PBEsol0 run on WMnSr₂O₆ (No. 14), +1.6% biaxial strain in the (100) plane (remark: not the ground state) finished: maximum local spin moment = 4.424 μ_B; vs expt.: unstrained WMnSr2O6 (P21/c): ordered moment = 4.54 μB (for Mn, 2.4 K, neutron powder diffraction)
BEEF-vdW run on C₁₂H₁₄MnN₄O₁₄ (No. 2) finished: maximum local spin moment = 4.307 μ_B
rVV10 run on α-O, +2% uniaxial strain along [010] finished: maximum local spin moment = 0.645 μ_B, E_strained − E_unstrained = 0.115 meV per atom, applied uniaxial stress (σ > 0 for tension) = 0.100 GPa
WC run on Ti₂Si₂CrC₅ (No. 156) finished: maximum local spin moment = 1.831 μ_B
DFT-PBEsol run on CuCoY₂O₆ (No. 148) finished: maximum local spin moment = 0.749 μ_B
DFT-HSE06 run on C₁₂H₂₀CoN₂O₁₂ (No. 12) finished: maximum local spin moment = 2.770 μ_B
DFT (LDA) run on NpB6 (P4/mmm) finished: maximum local spin moment = 3.507 μ_B
PBEsol+SOC run on VOI (No. 13) finished: maximum local spin moment = 1.618 μ_B, max. abs. orbital moment on a single atom = 0.031 μ_B